Al4NAs3 (space group R3m) was studied in GFN1-xTB (tight binding), where its volume equals 19.2 Å³ per atom.

SnZnO2 (space group P4mm) was studied in optB86b-vdW+U, where its volume equals 16.9 Å³ per atom.

KVH3 (space group Pm-3m) was studied in PBE, where its volume equals 11.7 Å³ per atom.

Cd4HgSSe4 (space group R3m) was studied in Stillinger-Weber (force field), where its volume equals 27.2 Å³ per atom.

Within PBEsol, L12 SiNi3 is found to have a volume of 10.4 Å³ per atom.

BaGdAuSi3 (space group Fddd) was studied in PBE+U, where its volume equals 23.2 Å³ per atom.

LaSnAlTiO6 (space group F-43m) (+2% uniaxial strain along [111]) was studied in MACE-MPA-0+D3(BJ) (machine-learned potential), where its volume equals 11.7 Å³ per atom.

Within MACE-MPA-0 (machine-learned potential), In3AsSb2 (space group Imm2) is found to have a volume of 33.9 Å³ per atom.

Within LDA, zinc silicon nitride (space group P2_1/c) (-1% biaxial strain in the (001) plane) is found to have a volume of 10.4 Å³ per atom.

Within PBE, Hf3SnO8 (space group P-4m2) is found to have a volume of 11.4 Å³ per atom.

Si4C (space group C2/m) was studied in PBEsol, where its volume equals 16.1 Å³ per atom.

Within PBE+U, Eu2Au2Al (space group P4/mbm) is found to have a volume of 26.2 Å³ per atom.

Within MACE-MPA-0 (machine-learned potential), TiSnO4 (space group P-4m2) is found to have a volume of 11.2 Å³ per atom.

Li2FeP2Se6 (space group P312) was studied in PET-OMat-S (machine-learned potential), where its volume equals 22.3 Å³ per atom.

SbVSe4 (space group P-6m2) (+2% biaxial strain in the (11-20) plane) was studied in PBE+D3(BJ), where its volume equals 23.0 Å³ per atom.

InGaAlP3 (space group Imm2) (+1% biaxial strain in the (001) plane) was studied in PBE, where its volume equals 22.8 Å³ per atom.

Zn4S2SeTe (space group P1) (P1 order with 58% unlike pairs) was studied in Stillinger-Weber (force field), where its volume equals 22.9 Å³ per atom.

Within PBEsol, CaPb2Zr3O9 (space group Amm2) is found to have a volume of 14.3 Å³ per atom.

Within PBE, Sr2HfTiO6 (space group P4/mmm) is found to have a volume of 13.2 Å³ per atom.

Ba4SrCr5O14 (space group P-3m1) was studied in PBE+U, where its volume equals 14.6 Å³ per atom.

Within r²SCAN, caesium hafnium chloride (space group Fm-3m) is found to have a volume of 31.9 Å³ per atom.

PbSnCl6 (space group R3) was studied in PBEsol+D3(BJ), where its volume equals 27.0 Å³ per atom.

Within GFN1-xTB (tight binding), Co3PtSi4 (space group R3) (+2% uniaxial strain along [0001]) is found to have a volume of 12.7 Å³ per atom.

In the lab, unstrained CuZn2GaS4 (I-42m) shows a volume of 19.03 Å³/atom (299 K, diffraction). Within LDA, CuZn2GaS4 (space group I-42m) (+0.75% uniaxial strain along [001]) is found to have a volume of 18.3 Å³ per atom.

Within r2SCAN+D3(BJ), As4SeO (space group Pc) (at 2 GPa) is found to have a volume of 19.3 Å³ per atom.

NbCo6Ge3Si3 (space group P6mm) was studied in PET-OMat-S (machine-learned potential), where its volume equals 12.5 Å³ per atom.

In3Ga2P2As3 (space group R3m) (+1% biaxial strain in the (0001) plane) was studied in SevenNet-0 (machine-learned potential), where its volume equals 26.2 Å³ per atom.

Within PBE, Na2SnWO6 (space group R-3) is found to have a volume of 12.1 Å³ per atom.

Measurements on TbN (Fm-3m) find a volume of 15.01 Å³/atom (diffraction). terbium(III) nitride (space group Fm-3m) was studied in PBE, where its volume equals 14.8 Å³ per atom.

ScIn2GaO6 (space group R3) was studied in PBE, where its volume equals 12.2 Å³ per atom.

Within SevenNet-l3i5 (machine-learned potential), GeSn4 (space group R-3m) (+1.2% uniaxial strain along [010]) is found to have a volume of 33.4 Å³ per atom.

Within r²SCAN, half-Heusler TiPtGe is found to have a volume of 17.5 Å³ per atom.